trigonal Cd2PI (space group P3m1, trigonal), (11-20) surface plane, slab thickness = 8.7 Å / HSE06@PBE / CBM depth below vacuum: 3.62 eV
rhombohedral CsCrS2 (space group R-3m, rhombohedral), (11-20) surface plane, slab thickness = 7.3 Å / PBE / CBM depth below vacuum: 2.52 eV
orthorhombic Li2AgAlN2 (space group Pmn21, orthorhombic), (100) surface plane, slab thickness = 6.4 Å / LDA (remark: doubtful: the cells may differ in a second way, such as a distortion that only some of them made, so their differences needn't come from the stated change) / CBM depth below vacuum: 1.84 eV
B1 KCl, (110) surface plane, slab thickness = 8.8 Å / r2SCAN / CBM depth below vacuum: 0.95 eV [lab value: KCl (Fm-3m): electron affinity = 0.6 eV (published photoelectric threshold minus luminescence-excitation gap)]
TlSbSn2O6 (space group Amm2), (010) surface, 8.6 Å film / PBEsol / CBM depth below vacuum: 3.71 eV
orthorhombic In2AlP3 (space group Imm2, orthorhombic), (010) surface plane, slab thickness = 18.2 Å / HSE06@PBE / CBM depth below vacuum: 3.83 eV
AlN (space group Fm-3m), (001) surface, 8.1 Å film / PBE / CBM depth below vacuum: 1.57 eV [lab value: AlN (P63mc): electron affinity = 1.9 eV]
InGaSe2 (space group P-3m1), sheet, 1 layer / LDA (remark: doubtful) / CBM depth below vacuum: 4.77 eV